PBEsol predicts that InCo<sub>2</sub>Nb<sub>2</sub> in P4/mbm has a mean atomic volume of 14.9 Å³/atom.
PBEsol predicts that ZrPdPtSi2 in I-4m2 has a mean atomic volume of 15.7 Å³/atom.
Experimentally, BaZrO3 (Pm-3m) has a volume of 14.73 Å³/atom (diffraction). PBEsol predicts that cubic BaZrO3 in Pm-3m has a mean atomic volume of 14.6 Å³/atom.
PBEsol gives HgAuCsTeSe in Pmma (2 + 2 superlattice) a mean atomic volume of 33.2 Å³/atom.
PBEsol gives PtLaGe<sub>2</sub> in Cmcm a mean atomic volume of 20.7 Å³/atom.
r²SCAN predicts that Hf3Zr3PtPd in R3 (1 + 1 superlattice) has a mean atomic volume of 20.0 Å³/atom.
r²SCAN predicts that Zn<sub>2</sub>Au in Fm-3m has a mean atomic volume of 18.2 Å³/atom.
Measurements on RuTa (P4/mmm) find a volume of 15.79 Å³/atom (diffraction). PBEsol gives RuTa in P4/nmm a mean atomic volume of 15.7 Å³/atom.